First-principles data

Task: estimate the LDA result for a 2D form of NiSBr (uniaxial Δa/a0 = +3%, with a the shortest lattice vector).
Answer: a-axis length 3.407 Å, lattice parameter b 4.499 Å, mean nearest-neighbor separation 2.278 Å, z_max − z_min of the atomic positions 5.213 Å, minimum first-shell distance around S 2.229 Å and maximum distance from S to its first-shell neighbors 2.297 Å

Q: What does PBE+U give for lanthanum chromium copper oxide (LaCr4Cu3O12) (Immm)?
A: The net magnetization is 0.00 Bohr magnetons per atom.

Q: What does r2SCAN+rVV10 give for SnGeO2 (P4/nmm) (+3% biaxial strain in the (001) plane, other dimensions held)?
A: The mean nearest-neighbor separation is 2.171 Å, the minimum first-shell distance around Sn is 2.224 Å and the maximum distance from Sn to its first-shell neighbors is 2.224 Å.

Q: What does HSE06@PBE give for hafnium silicate (HfSiO4) (I-4m2) (-1.5% (001) biaxial strain)?
A: The calculated electronic band gap is 5.77 eV.
Experiment gives unstrained HfSiO4 (amorphous) a band gap of 6.0 eV.

Q: What does LDA give for magnesium cadmium zinc oxide (Mg6CdZnO8) (Cmmm)?
A: The minimum optical phonon frequency ω_min at the Γ point (imaginary modes negative) is 121.1 cm^-1, the average ε∞ is 3.717 and the n_avg (long-wavelength limit, mean over directions) is 1.928.

Q: What does PBE+U give for cesium magnesium chromium fluoride (CsMgCrF6) (Imma)?
A: The average volume per atom is 15.9 Å3/atom.

Q: What does rev-vdW-DF2 give for α-SnS (Pnma) (+3% biaxial strain in the (100) plane, other dimensions held) (remark: doubtful)?
A: The calculated electronic band gap is 1.12 eV.
Experimentally, unstrained SnS (orthorhombic (GeS-type, Pnma)) has a band gap of 1.16 eV (single crystal, 20 K, x-polarised optical absorption).

Task: estimate the rVV10 result for ScSnGeSbSe5 (P3m1) (-2% (0001) biaxial strain).
Answer: a-axis length 3.992 Å, c 16.70 Å, volumetric mass density 5.424 g/cm^3, mean nearest-neighbor separation 2.797 Å, minimum first-shell distance around Ge 2.781 Å and maximum distance from Ge to its first-shell neighbors 2.947 Å

Q: What does PBE+D3(BJ) give for MgZn5O6 (R3)?
A: The average electron effective mass is 0.19 m₀.

Q: What does PBEsol give for the Ti-Co compound Ti5Co11 (P4mm)?
A: The average volume per atom is 11.5 Å3/atom.

Task: estimate the PBE result for yttrium manganese arsenide (YMnAs2) (P4/nmm).
Answer: net magnetization 0.47 Bohr magnetons per atom

Q: What does PBEsol give for B1 aluminum nitride (-1% uniaxial strain parallel to [111])?
A: The calculated smallest direct gap is 5.548 eV.
Experiment gives AlN (F-43m) a smallest direct gap of 5.93 eV (film, spectroscopic ellipsometry).

Q: What does TPSS give for Ag6CTe (P-6m2) (remark: doubtful: it includes the strain energy of another functional's geometry)?
A: The enthalpy of formation is 0.70 eV/atom.

Q: What does vdW-DF-cx give for B2 TiRu (Pm-3m)?
A: The average volume per atom is 14.2 Å3/atom.
In experiments on it, the volume is 14.47 Å³/atom (diffraction).

Q: What does PET-OMAD-S+D3(BJ) (machine-learned potential) give for ScYAl2N4 (P-42m)?
A: The polycrystalline shear modulus in the Voigt-Reuss-Hill approximation is 44.89 GPa, the Young's modulus (Voigt–Reuss–Hill average) is 123.3 GPa, the elastic tensor component C11 is 226.4 GPa, the elastic tensor component C12 is 148.5 GPa, the elastic tensor component C13 is 129.5 GPa and the elastic tensor component C33 is 204.4 GPa.

Q: What does LDA give for InGa2Sb2As (I-4m2)?
A: The calculated electronic band gap is 0.00 eV.